Within DFT-PBE, ordered Sc$_{0.5}$In$_{0.5}$N [R$\bar{3}$m, rhombohedral] (at 2 GPa) is found to have a cell length a of 3.271 Å, a c lattice constant of 15.69 Å, a volumetric mass density of 6.435 g/cm³, a mean distance to the closest neighbouring atom of 2.277 Å, a shortest center-to-vertex distance in the Sc coordination polyhedron of 2.257 Å and a d$_{max}$ from Sc to its first coordination shell of 2.257 Å.

MgYAuIn [F$\bar{4}$3m, cubic] was studied in DFT-PBE, where its cell length a equals 7.106 Å, its volumetric mass density equals 7.867 g/cm³ and its mean distance to the closest neighbouring atom equals 3.077 Å.

Within DFT-PBE, TiSiC2 [P63mc] (-1.5% biaxial strain in the (0001) plane) is found to have a cell length a of 3.188 Å, a c lattice constant of 10.55 Å, a volumetric mass density of 3.576 g/cm³, a mean distance to the closest neighbouring atom of 1.918 Å, a shortest center-to-vertex distance in the Ti coordination polyhedron of 1.975 Å and a d$_{max}$ from Ti to its first coordination shell of 2.122 Å.

SnSiO4 [I41md] (-1.2% biaxial strain in the (001) plane) was studied in DFT-r2SCAN, where its cell length a equals 6.295 Å, its c lattice constant equals 5.940 Å, its volumetric mass density equals 5.949 g/cm³, its mean distance to the closest neighbouring atom equals 1.804 Å, its shortest center-to-vertex distance in the Sn coordination polyhedron equals 1.979 Å and its d$_{max}$ from Sn to its first coordination shell equals 2.051 Å.

Within DFT-PBEsol, ScInS$_{2}$Se [P2/m, monoclinic] is found to have a cell length a of 3.848 Å, a b-axis length of 3.664 Å, a c lattice constant of 8.124 Å, a volumetric mass density of 4.475 g/cm³, a mean distance to the closest neighbouring atom of 2.559 Å and a conventional-cell β of 101.1 degrees.

Within rev-vdW-DF2, BAs [P6$_{3}$/mmc, hexagonal] is found to have a cell length a of 3.392 Å, a volumetric mass density of 3.846 g/cm³, a mean distance to the closest neighbouring atom of 1.958 Å, a shortest center-to-vertex distance in the As coordination polyhedron of 1.958 Å and a d$_{max}$ from As to its first coordination shell of 1.958 Å. Experiment gives BAs (zincblende, F-43m) a density of 5.22 g/cm³ (300 K).

Within DFT-PBEsol, In$_{2}$CTe [R3m, rhombohedral] (-1% biaxial strain in the (0001) plane) is found to have a cell length a of 3.908 Å, a c lattice constant of 21.79 Å, a volumetric mass density of 6.383 g/cm³, a mean distance to the closest neighbouring atom of 2.354 Å, a shortest center-to-vertex distance in the In coordination polyhedron of 2.172 Å and a d$_{max}$ from In to its first coordination shell of 2.283 Å.

ZrSiC$_{2}$ [P6$_{3}$mc, hexagonal] (+2.4% biaxial strain in the (0001) plane) was studied in DFT-PBEsol, where its cell length a equals 3.365 Å, its c lattice constant equals 11.07 Å, its volumetric mass density equals 4.387 g/cm³, its mean distance to the closest neighbouring atom equals 1.985 Å, its shortest center-to-vertex distance in the Si coordination polyhedron equals 1.897 Å and its d$_{max}$ from Si to its first coordination shell equals 2.020 Å.

α-Na$_{2}$IrO$_{3}$ was studied in DFT-PBEsol, where its cell length a equals 5.476 Å, its b-axis length equals 9.457 Å, its c lattice constant equals 5.565 Å, its volumetric mass density equals 7.000 g/cm³, its mean distance to the closest neighbouring atom equals 2.118 Å and its conventional-cell β equals 109.5 degrees. When it is measured, a = 5.43, b = 9.4, c = 5.61 Å (single crystal, single-crystal XRD, on the paper's own axes).

ordered Si$_{0.5}$Ge$_{0.5}$ [P2$_{1}$/m, monoclinic] (+1.2% biaxial strain in the (001) plane) was studied in DFT-PBE, where its cell length a equals 5.666 Å, its b-axis length equals 4.021 Å, its c lattice constant equals 7.905 Å, its volumetric mass density equals 3.715 g/cm³, its mean distance to the closest neighbouring atom equals 2.408 Å and its shortest center-to-vertex distance in the Si coordination polyhedron equals 2.376 Å.

Within DFT-r2SCAN, cubic GeS [Fm$\bar{3}$m, cubic] is found to have a cell length a of 5.390 Å, a volumetric mass density of 4.442 g/cm³, a mean distance to the closest neighbouring atom of 2.695 Å and a minimum pair distance r$_{min}$ around Ge sites of 2.695 Å. When GeS (amorphous) is measured, the density is 3.31 g/cm³ (red-brown form, specific gravity).

Within DFT-PBE, PdNiGe$_{2}$ [Pmn2$_{1}$, orthorhombic] (-0.8% biaxial strain in the (010) plane) is found to have a cell length a of 3.525 Å, a b-axis length of 5.679 Å, a c lattice constant of 6.044 Å, a volumetric mass density of 8.519 g/cm³, a mean distance to the closest neighbouring atom of 2.433 Å and a shortest center-to-vertex distance in the Ge coordination polyhedron of 2.428 Å.

LaAsO$_{4}$ [I4$_{1}$/amd, tetragonal] (at 12 GPa) was studied in DFT (LDA), where its cell length a equals 7.099 Å, its c lattice constant equals 6.399 Å, its volumetric mass density equals 5.721 g/cm³, its mean distance to the closest neighbouring atom equals 1.786 Å and its (V − V$_{0}$)/V$_{0}$ equals -7.321 %.

GdInN$_{2}$ [R$\bar{3}$m, rhombohedral] (+3% biaxial strain in the (0001) plane) was studied in DFT-PBE, where its cell length a equals 3.587 Å, its c lattice constant equals 15.96 Å, its volumetric mass density equals 8.406 g/cm³, its mean distance to the closest neighbouring atom equals 2.460 Å, its shortest center-to-vertex distance in the N coordination polyhedron equals 2.458 Å and its d$_{max}$ from N to its first coordination shell equals 2.465 Å.

Within DFT-PBE, cubic LaAlO3 [Pm-3m] (+2% biaxial strain in the (111) plane) is found to have a cell length a of 3.859 Å, a volumetric mass density of 6.183 g/cm³, a mean distance to the closest neighbouring atom of 2.084 Å, a shortest center-to-vertex distance in the La coordination polyhedron of 2.703 Å, a d$_{max}$ from La to its first coordination shell of 2.755 Å and a perpendicular strain ε$_{⊥}$ along the (111) normal of -0.910 %. Experimentally, unstrained LaAlO3 (ideal cubic perovskite, Pm-3m) has a = 3.818 Å. Experimentally, unstrained LaAlO3 (pseudocubic perovskite, R-3c) has a density of 6.51 g/cm³ (single crystal, 298 K).

Within DFT-PBEsol, 14H-SiC [P3m1] is found to have a cell length a of 3.079 Å, a c lattice constant of 35.24 Å, a volumetric mass density of 3.223 g/cm³, a mean distance to the closest neighbouring atom of 1.885 Å, a shortest center-to-vertex distance in the C coordination polyhedron of 1.884 Å and a d$_{max}$ from C to its first coordination shell of 1.893 Å. Measurements on it find a = 3.08, c = 35.277 Å (diffraction). Measurements on SiC (6H, P63mc) find a density of 3.21 g/cm³.

ZrNbN$_{2}$ [I4$_{1}$/amd, tetragonal] (+1% biaxial strain in the (001) plane) was studied in DFT (LDA), where its cell length a equals 4.490 Å, its c lattice constant equals 8.839 Å, its volumetric mass density equals 7.909 g/cm³, its mean distance to the closest neighbouring atom equals 2.202 Å, its shortest center-to-vertex distance in the Nb coordination polyhedron equals 2.194 Å and its d$_{max}$ from Nb to its first coordination shell equals 2.245 Å.

Within DFT-PBEsol, Sr$_{2}$TiSnO$_{6}$ [I4/m, tetragonal] (+1% biaxial strain in the (001) plane) is found to have a cell length a of 5.641 Å, a c lattice constant of 7.975 Å, a volumetric mass density of 5.730 g/cm³, a mean distance to the closest neighbouring atom of 2.097 Å, a shortest center-to-vertex distance in the O coordination polyhedron of 1.943 Å and a d$_{max}$ from O to its first coordination shell of 2.068 Å.

high-temperature hexagonal CsCuCl$_{3}$ (at 1 GPa) was studied in DFT-PBE, where its cell length a equals 7.176 Å, its c lattice constant equals 5.958 Å, its volumetric mass density equals 3.785 g/cm³, its mean distance to the closest neighbouring atom equals 2.675 Å, its shortest center-to-vertex distance in the Cl coordination polyhedron equals 2.446 Å and its d$_{max}$ from Cl to its first coordination shell equals 2.446 Å. When CsCuCl3 (α, P63/mmc) at ambient pressure is measured, a = 7.229, c = 6.149 Å (single crystal, 470 K, X-ray diffraction).

GaAlO$_{3}$ [Cm, monoclinic] (+1% biaxial strain in the (001) plane) was studied in DFT-PBEsol, where its cell length a equals 12.16 Å, its b-axis length equals 3.013 Å, its c lattice constant equals 5.708 Å, its volumetric mass density equals 4.736 g/cm³, its mean distance to the closest neighbouring atom equals 1.832 Å and its shortest center-to-vertex distance in the O coordination polyhedron equals 1.780 Å.

NbMoS3Se [P3m1] (at 1.5 GPa) was studied in r2SCAN+D3(BJ), where its cell length a equals 3.264 Å, its c lattice constant equals 12.18 Å, its volumetric mass density equals 5.379 g/cm³, its mean distance to the closest neighbouring atom equals 2.451 Å, its shortest center-to-vertex distance in the Se coordination polyhedron equals 2.569 Å and its d$_{max}$ from Se to its first coordination shell equals 2.569 Å.

ordered Na$_{0.5}$Li$_{0.5}$AuGe [Imm2, orthorhombic] (+0.8% biaxial strain in the (100) plane) was studied in DFT-r2SCAN, where its cell length a equals 4.282 Å, its b-axis length equals 6.987 Å, its c lattice constant equals 7.656 Å, its volumetric mass density equals 8.251 g/cm³, its mean distance to the closest neighbouring atom equals 2.681 Å and its shortest center-to-vertex distance in the Li coordination polyhedron equals 2.985 Å.

Na2PdC2 [P-3m1] (+2.4% biaxial strain in the (0001) plane) was studied in DFT-PBEsol, where its cell length a equals 4.566 Å, its c lattice constant equals 5.201 Å, its volumetric mass density equals 3.120 g/cm³, its mean distance to the closest neighbouring atom equals 1.976 Å, its shortest center-to-vertex distance in the C coordination polyhedron equals 1.270 Å and its d$_{max}$ from C to its first coordination shell equals 1.270 Å. In the lab, unstrained Na2PdC2 (P-3m1) shows a = 4.464 Å (powder diffraction).

GeSc2Te4 [I-4m2] was studied in DFT-PBE, where its cell length a equals 5.909 Å, its c lattice constant equals 11.72 Å, its volumetric mass density equals 5.462 g/cm³ and its mean distance to the closest neighbouring atom equals 2.911 Å.

Si$_{2}$P$_{2}$O [Cmc2$_{1}$, orthorhombic] (-2% biaxial strain in the (001) plane) was studied in DFT-PBE, where its cell length a equals 9.902 Å, its b-axis length equals 6.240 Å, its c lattice constant equals 5.932 Å, its volumetric mass density equals 2.430 g/cm³, its mean distance to the closest neighbouring atom equals 1.895 Å and its shortest center-to-vertex distance in the O coordination polyhedron equals 1.681 Å.

KCr$_{7}$O$_{12}$ [R$\bar{3}$, rhombohedral] was studied in PBE+U, where its cell length a equals 10.79 Å and its c lattice constant equals 6.145 Å.

Within DFT-PBE, K$_{2}$AgFeF$_{6}$ [Fm$\bar{3}$m, cubic] (-2% uniaxial strain along [111]) (remark: not the ground state) is found to have a cell length a of 8.725 Å, a volumetric mass density of 3.561 g/cm³, a mean distance to the closest neighbouring atom of 2.221 Å, a shortest center-to-vertex distance in the Ag coordination polyhedron of 2.394 Å, a d$_{max}$ from Ag to its first coordination shell of 2.394 Å and an average lateral strain of 0.784 %.

monoclinic ZrO$_{2}$ (+1.6% biaxial strain in the (100) plane) was studied in DFT-PBE, where its cell length a equals 5.131 Å, its b-axis length equals 5.328 Å, its c lattice constant equals 5.466 Å, its volumetric mass density equals 5.556 g/cm³, its mean distance to the closest neighbouring atom equals 2.100 Å and its shortest center-to-vertex distance in the Zr coordination polyhedron equals 2.065 Å. Measurements on ZrO2 (P21/c) find a = 5.151, b = 5.212, c = 5.317 Å (high-resolution neutron powder diffraction, on the paper's own axes). Measurements on unstrained ZrO2 (baddeleyite, P21/c) find a density of 5.73 g/cm³ (single crystal, approximate, natural mineral).

ordered Sn$_{0.375}$Si$_{0.625}$ [R3m, rhombohedral] (+2% biaxial strain in the (0001) plane) was studied in DFT-PBE, where its cell length a equals 4.269 Å, its c lattice constant equals 40.76 Å, its volumetric mass density equals 3.844 g/cm³, its mean distance to the closest neighbouring atom equals 2.548 Å, its shortest center-to-vertex distance in the Sn coordination polyhedron equals 2.620 Å and its d$_{max}$ from Sn to its first coordination shell equals 2.637 Å.

rhombohedral BiFeO3 [R3c] (-1% uniaxial strain along [11-20]) was studied in DFT-PBE (remark: not the ground state), where its cell length a equals 5.579 Å, its c lattice constant equals 13.90 Å, its volumetric mass density equals 8.385 g/cm³, its mean distance to the closest neighbouring atom equals 2.055 Å, its shortest center-to-vertex distance in the Bi coordination polyhedron equals 2.350 Å and its d$_{max}$ from Bi to its first coordination shell equals 2.490 Å. Measurements on unstrained BiFeO3 (R3c) find a density of 8.37 g/cm³. Measurements on unstrained BiFeO3 (rhombohedrally distorted perovskite R3c) find a = 5.58, c = 13.9 Å.

Within DFT-PBE, Zn$_{7}$S$_{2}$Se$_{5}$ [R3m, rhombohedral] (+1.5% uniaxial strain along [0001]) is found to have a cell length a of 3.984 Å, a c lattice constant of 69.60 Å, a volumetric mass density of 4.772 g/cm³, a mean distance to the closest neighbouring atom of 2.438 Å, a shortest center-to-vertex distance in the Zn coordination polyhedron of 2.375 Å and a d$_{max}$ from Zn to its first coordination shell of 2.505 Å.

Within DFT-PBEsol, TiNbMo$_{2}$ [Imm2, orthorhombic] is found to have a cell length a of 3.156 Å, a b-axis length of 4.422 Å, a c lattice constant of 9.099 Å, a volumetric mass density of 8.699 g/cm³, a mean distance to the closest neighbouring atom of 2.692 Å and a shortest center-to-vertex distance in the Ti coordination polyhedron of 2.719 Å.